hexagonal W2AlN in P63/mmc, neutral Al monovacancy (V_{Al}), cell size N_atoms = 32
functional: GGA-PBEsol
mean outward shift of the defect site's first shell of neighbours: 0.000 Å
largest shift of a host atom: 0.027 Å

(10-10)-oriented 1T-PdTe2 surface, 17.5 Å thick film
functional: GGA-PBE
work function: 4.7 eV

KAlF4 in P4/mbm
functional: HSE06 hybrid DFT
calculated band gap: 9.5 eV

rhombohedral NiClI in R3m, 2D sheet, 2-layer stack
functional: PET-OMat-S+D3(BJ) (machine-learned potential)
cleavage energy: 0.4 J/m²

Cd5Se2Te3 in Cm, (010) surface, 6.9 Å film
functional: DFT-LDA
electron affinity: 4.2 eV

trigonal CaCdNi5Zn5 in P3m1
functional: MACE-MPA-0 (machine-learned potential)
bulk modulus: 88 GPa

SnGeSTe in Cm, (010) surface, 6.3 Å film
functional: HSE06@PBE
calculated smallest direct gap: 1.322 eV

CoCu in P-6m2, (11-20) surface, 7.4 Å film
functional: GGA-PBE
work function: 4.1 eV

1T-VTe2, 2D sheet, 2-layer stack
functional: optB86b-vdW
work function: 4.8 eV
experimental value: VTe2 (P-3m1): work function = 4.7 eV (film, 1 layer, (001) face, 300 K, synchrotron photoemission)

monoclinic HfTi2N3 in C2/c
functional: SCAN
remark: doubtful: it includes the strain energy of another functional's geometry
formation energy: -2.0 eV per atom

(11-20)-oriented alpha-NiS surface in P63/mmc, 6.8 Å thick film
functional: r2SCAN meta-GGA
density of states within about 0.4 eV of the Fermi level: 0.952 states/eV per atom

(10-10)-oriented hexagonal MgTe surface in P63mc, 11.8 Å thick film
functional: GGA-PBEsol
calculated smallest direct gap: 1.916 eV
experimental value: bulk MgTe (zincblende, F-43m): band gap = 3.4 eV (direct, low temperature)

trigonal InGa2Bi3 in P3m1, neutral Bi monovacancy (V_{Bi}) (next to 1 Ga and 3 In), 24-atom supercell, referenced to the pure elements
functional: SevenNet-l3i5 (machine-learned potential)
formation energy: 1.2 eV

Hg8SeSTe6 in Amm2
functional: PBE+D3(BJ)
energy of mixing from Hg4STe3 and Hg4SeTe3 in the I-42m structure: 0.852 meV/atom

trigonal ordered MoSe1.5Te0.5 in P3m1, neutral Mo on the Se site (Mo_{Se}) (site 1 of 3), cell size N_atoms = 24
functional: vdW-DF-C09
net spin moment of the cell: 2 μB
largest spin moment on one atom: 1.527 μB

wurtzite SnC in P63mc, neutral Sn interstitial, 36-atom cell
functional: GGA-PBE
largest shift of a host atom: 1.048 Å

tetragonal BaSr2Ti3O9 in P4/mmm, neutral O interstitial (O_{i}), 30-atom supercell, referenced to the pure elements
functional: GGA-PBEsol
remark: doubtful: the cell's symmetry or starting geometry may have kept it from a lower structure
formation energy: 4.4 eV

monoclinic InGaAl8P10 in Pm
functional: GGA-PBE
density: 2.760 g/cm³
mean distance to the nearest neighbour: 2.386 Å
lattice constant a: 6.796 Å
lattice constant b: 3.929 Å
lattice constant c: 16.16 Å
β of the conventional cell: 98.04 °

monoclinic Y2Sc3N5 in C2/m, neutral N monovacancy (V_{N}) (site 3 of 3), cell size N_atoms = 30
functional: GGA-PBEsol
mean outward shift of the defect site's first shell of neighbours: 0.105 Å
largest shift of a host atom: 0.165 Å

HfNbC2 in R-3m, Mo substituting for Nb, 1 in 7
functional: AM05
remark: doubtful: it includes the strain energy of another functional's geometry
substitution energy: 1.2 eV

monoclinic ZrTi2SnS8 in C2/m
functional: PBE+D3(BJ)
lattice constant a: 23.32 Å
lattice constant b: 3.520 Å
lattice constant c: 6.104 Å
β of the conventional cell: 104.3 °

orthorhombic InOBr in Pmmn, Ge on the In site (Ge_{In}), 1 in every 8 substituted
functional: PBE+D3
remark: doubtful: the moment doesn't fit the electron count, so bands are partly filled on this k-mesh
net spin moment of the cell: 0.777 μB
largest spin moment on one atom: 0.220 μB

rhombohedral HfNbCN in R3m
functional: DFT-LDA
density of states within about 0.2 eV of the Fermi level: 0.320 states/eV per atom
mean Fermi velocity: 6.976 10⁵ m/s

orthorhombic ordered Hf0.25Zr0.75O2 in Pmm2, neutral O monovacancy (V_{O}) (site 6 of 6), cell size N_atoms = 24
functional: HSE06@PBE
calculated widest gap near the Fermi level: 3.449 eV
calculated gap between filled and empty levels: 1.837 eV